Calculated properties

At the rVV10 level, a nanosheet of VSe2 (vanadium diselenide) (P-6m2, no. 187) (2L) shows a computed band gap of 0.0 eV.
According to r2SCAN meta-GGA, a (111)-oriented film of YbIn3 (ca. 8 Å thick, outermost indium exchanged for gallium) has a computed band gap of 0.0 eV.
At the r2SCAN+SOC level, HfPdCu (P4/mmm, no. 123) shows a computed band gap of 0.0 eV.
According to r2SCAN+SOC, Ba2PtCuZn6 (R-3m, no. 166) has a computed band gap of 0.0 eV.
At the r2SCAN meta-GGA level, a (110) slab of Ir4Ni5 (I4/mmm, no. 139) (thickness t = 11.0 Å) shows a computed band gap of 0.0 eV.
At the optB88-vdW level, Mg4Ru2IrAu (C2/m) shows a computed band gap of 0.0 eV.
At the mBEEF level, a (100) slab of La3Zn2Ga (Cmmm, no. 65) (thickness t = 5.2 Å) shows a computed band gap of 0.0 eV.
According to HSE06 hybrid DFT, a (0001)-oriented film of Ru2IrO6 (roughly 8 Å in thickness, a {111} face of the cubic parent, outermost oxygen substituted with selenium) has a computed band gap of 0.0 eV.
At the HISS level, a (10-10) slab of Fe7GaAl4 (P-3m1, no. 164) (thickness t = 3.5 Å) shows a computed band gap of 0.0 eV.
At the vdW-DF3-opt2 level, the (010) surface of Ba6O5F (C2/m) (17.4 Å film) shows a computed band gap of 0.0 eV.
According to r2SCAN+rVV10, Ca2HfPbO6 (P21/c, no. 14) has a computed band gap of 3.1 eV.
According to DFT-LDA, a (10-11) slab of EuCd2Sb2 (P-3m1, no. 164) (thickness t = 10.7 Å) has a computed band gap of 0.0 eV. Experimentally, bulk EuCd2Sb2 (P-3m1) has a band gap of 0.52 eV (4 K, infrared transmission edge).
At the HISS level, the (110) surface of Co3Ni2Si5 (P4/mmm) (5.9 Å film) shows a computed band gap of 0.0 eV.
At the HSEsol level, Sc4AgZn5 (P4/mmm, no. 123) shows a computed band gap of 0.0 eV.
According to HSE06 hybrid DFT, a (100) slab of Na2PdH4 (I4/mmm, no. 139) (thickness t = 13.1 Å) has a computed band gap of 3.4 eV.
According to r2SCAN meta-GGA, Cd2ZnSeTe2 (I-4m2) has a computed band gap of 1.1 eV.
At the SCAN+rVV10 level, CrSi2 (chromium disilicide) (Fddd, no. 70) shows a computed band gap of 0.2 eV. When CrSi2 (C40 hexagonal, P6222) is measured, the band gap is 0.35 eV (indirect).
At the DFT (PBEsol) level, a (100) slab of BaPdSiGe2 (I4mm, no. 107) (thickness t = 4.5 Å) shows a computed band gap of 0.0 eV.
According to HSE06 hybrid DFT, a (001) slab of CoPd2 (C2/m, no. 12) (thickness t = 11.9 Å) has a computed band gap of 0.0 eV.
At the HISS level, a (001) slab of MgAu6Zn5 (Immm, no. 71) (thickness t = 6.6 Å) shows a computed band gap of 0.0 eV.
According to HLE17, ZrTe2 (zirconium ditelluride) (Cmc21, no. 36) has a computed band gap of 0.0 eV.
At the PBEsol+DMFT level, WPd4 (I4/m, no. 87) shows a computed band gap of 0.0 eV.
At the HSE06 hybrid DFT level, a (11-20) slab of CdZn4SeTe4 (R3m, no. 160) (thickness t = 8.6 Å) shows a computed band gap of 2.5 eV.
At the HSE06+D3 level, LaH2I (R-3m) shows a computed band gap of 3.1 eV.
According to HSE06+D3(BJ), HfZrVTe6 (R3, no. 146) has a computed band gap of 0.0 eV.
At the sX-LDA level, a (11-20) film of RbMgCrBr6 (about 10 Å thick, with I for the outermost Br) shows a computed band gap of 1.3 eV.
According to HSE06 hybrid DFT, Cs3Ag2Cl3I2 (I4/mmm, no. 139) has a computed band gap of 2.3 eV.
At the HSE06 hybrid DFT level, a (110) film of ScCuSe2 (about 11 Å thick (on the ordered crystal's own axes), with S for the outermost Se) shows a computed band gap of 1.8 eV.
According to HSE06 hybrid DFT, a (110)-oriented film of HfTi2Se (thickness ≈ 10 Å, indices referred to the ordered cell, Mn substituted for the outermost Ti) (remark: doubtful) has a computed band gap of 0.0 eV.
At the PBEsol+DMFT level, a (100)-oriented film of Co2Ge (dicobalt germanide) (~7 Å thick) shows a computed band gap of 0.0 eV.
At the evGW@r2SCAN level, Zr4S3OH4Br4 (R3m, no. 160) shows a computed band gap of 3.9 eV.
According to HSE06 hybrid DFT, a (111) slab of Hf6Al2N (Fm-3m, no. 225) (thickness t = 10.0 Å) has a computed band gap of 0.0 eV.